GGA-PBE run on Al2CS [R3m] finished: unit-cell edge length a = 3.457 Å, length of lattice vector c = 18.23 Å
GGA-PBEsol run on ordered Ga₀.₅Al₀.₅N [Pmc2₁] finished: unit-cell edge length a = 3.150 Å, b-axis lattice constant = 5.443 Å, length of lattice vector c = 5.100 Å
GGA-PBE run on ordered Si₀.₅Ge₀.₂₅Sn₀.₂₅ [R3m] finished: unit-cell edge length a = 4.111 Å, length of lattice vector c = 20.33 Å
GGA-PBE run on Zn2SSe [P3m1], I substituting for Se, under +1% of biaxial strain in the (0001) plane, 11.1% I finished: unit-cell edge length a = 3.985 Å, length of lattice vector c = 6.520 Å, mean dopant-site bond length (CN = 4) = 2.799 Å, ΔV_atom/V_atom = 1.187 %
GGA-PBEsol run on ordered In₀.₅Al₀.₅Sb [P3m1] finished: unit-cell edge length a = 4.471 Å, length of lattice vector c = 7.361 Å, density = 5.022 g/cm³, avg. NN distance rNN = 2.710 Å, shortest interatomic distance = 2.675 Å
GGA-PBEsol run on IrO2 [P42/mnm] finished: unit-cell edge length a = 4.472 Å, length of lattice vector c = 3.153 Å; vs lab value: a = 4.499, c = 3.153 Å (rutile, 300 K, synchrotron powder XRD)
GGA-PBEsol run on RuTeSe [Pmn2₁] finished: unit-cell edge length a = 3.892 Å, b-axis lattice constant = 6.163 Å, length of lattice vector c = 5.058 Å
PBE+D3(BJ) run on ZrHf₂S₃Se₃ [P3m1] finished: unit-cell edge length a = 3.672 Å, length of lattice vector c = 17.70 Å
GGA-PBEsol run on AlIn₅P₄As₂ [Cm], Ge_P defect (site 2 of 3), 1 in every 12 substituted finished: unit-cell edge length a = 7.191 Å, b-axis lattice constant = 12.51 Å, length of lattice vector c = 7.209 Å, mean dopant-site bond length (CN = 4) = 2.552 Å, ΔV_atom/V_atom = 0.695 %
GGA-PBEsol run on Bi₂Se [I4₁/amd] finished: unit-cell edge length a = 8.169 Å, length of lattice vector c = 5.624 Å
GGA-PBEsol run on ordered Cd₀.₅Zn₀.₅S [P3m1] finished: unit-cell edge length a = 3.937 Å, length of lattice vector c = 19.59 Å
GGA-PBEsol run on Ti₂TaBa₃O₉ [P2/m], Fe_Ti defect, 1 in every 4 substituted finished: unit-cell edge length a = 5.689 Å, b-axis lattice constant = 4.020 Å, length of lattice vector c = 8.988 Å, mean dopant-site bond length (CN = 6) = 2.093 Å, ΔV_atom/V_atom = 0.753 %
GGA-PBE run on Li2AgSn [Fm-3m] finished: unit-cell edge length a = 6.538 Å, density = 5.715 g/cm³, avg. NN distance rNN = 2.831 Å, shortest interatomic distance = 2.831 Å; vs lab value: a = 6.565 Å (diffraction)
PBE+D3(BJ) run on ZrHfS₂Se₂ [P3m1], Br_Se defect (next to 3 Hf), 1 in every 8 substituted finished: unit-cell edge length a = 3.657 Å, length of lattice vector c = 11.88 Å, mean dopant-site bond length (CN = 3) = 2.770 Å, ΔV_atom/V_atom = -0.213 %
GGA-PBEsol run on ordered AlP₀.₂₅Sb₀.₇₅ [Pmm2], biaxially strained by +2% in the (001) plane finished: unit-cell edge length a = 4.321 Å, b-axis lattice constant = 8.661 Å, length of lattice vector c = 5.842 Å
r2SCAN meta-GGA run on ordered Ge₀.₂₅Si₀.₇₅ [P3̄m1], Sn_Ge defect, 1 in every 8 substituted finished: unit-cell edge length a = 3.889 Å, length of lattice vector c = 12.84 Å, mean dopant-site bond length (CN = 4) = 2.517 Å, ΔV_atom/V_atom = 1.592 %
r2SCAN meta-GGA run on Sn₂Si₄C₃Ge₃ [P3m1] finished: unit-cell edge length a = 3.658 Å, length of lattice vector c = 18.16 Å
GGA-PBEsol run on Ti4C3N [Pm-3m], F substituting for N, 1 in 4 finished: unit-cell edge length a = 4.287 Å, mean dopant-site bond length (CN = 6) = 2.289 Å, ΔV_atom/V_atom = 1.260 %
r2SCAN meta-GGA run on CuAu-ordered GaP₀.₅As₀.₅ [P4̄m2], Ge_As defect, 1 in every 8 substituted finished: unit-cell edge length a = 3.928 Å, length of lattice vector c = 5.567 Å, mean dopant-site bond length (CN = 4) = 2.403 Å, ΔV_atom/V_atom = 0.072 %
GGA-PBE run on PtNiGeSi [P4mm] finished: unit-cell edge length a = 3.371 Å, length of lattice vector c = 4.999 Å, density = 10.36 g/cm³, avg. NN distance rNN = 2.459 Å, shortest interatomic distance = 2.434 Å
GGA-PBEsol run on beta-Ge3N4 [P63/m] finished: unit-cell edge length a = 8.094 Å, length of lattice vector c = 3.098 Å; vs lab value: a = 8.032, c = 3.078 Å (β)
GGA-PBEsol run on RuHf [R3̄m] finished: unit-cell edge length a = 4.527 Å, length of lattice vector c = 5.549 Å, density = 14.14 g/cm³, avg. NN distance rNN = 2.773 Å, mean interatomic distance between hafnium and its 8 nearest neighbouring atoms = 2.773 Å
PBE+D3(BJ) run on ordered In₀.₇₅Ga₀.₂₅Se [P3m1] finished: unit-cell edge length a = 3.959 Å, length of lattice vector c = 32.82 Å
GGA-PBEsol run on TlMgLi₂ [Fm3̄m] finished: unit-cell edge length a = 6.668 Å; vs lab value: a = 6.803 Å (diffraction)